Computed values

At the HSE06 level, SnSiO4 (Cmmm) (-0.5% biaxial strain in the (001) plane) shows a calculated band-gap energy of 4.11 eV.
According to HSE03, hexagonal lithium iodide has a calculated band-gap energy of 5.26 eV. As measured, LiI (P63mc) has an optical gap of 6.12 eV (film, exciton spectrum).
At the PBEsol level, α-PbO2-type SnO2 (Pbcn) shows a calculated band-gap energy of 1.21 eV. Measurements on SnO2 (Pbcn) find a band gap of 3.74 eV (film, optical transmission).
At the HSE06@PBE level, rhombohedral Al2CS (R3m, No. 160) ((0001)-plane biaxial strain: -3%, cell clamped out of plane) shows a calculated band-gap energy of 1.57 eV.
According to HSE06, Mg2GeZnO4 (R3m) has a calculated band-gap energy of 2.64 eV.
According to HSE06@PBE, GeSi5N8 (Pm) (+0.75% biaxial strain in the (001) plane) has a calculated band-gap energy of 5.30 eV.
According to HSE06@PBE, rhombohedral zinc silicon nitride (R3m, No. 160) has a calculated band-gap energy of 2.18 eV.
At the GW (G0W0@PBE) level, cadmoselite (cadmium(II) selenide) shows a calculated band-gap energy of 1.31 eV. Experiment gives CdSe (P63mc) a band gap of 1.75 eV (hexagonal).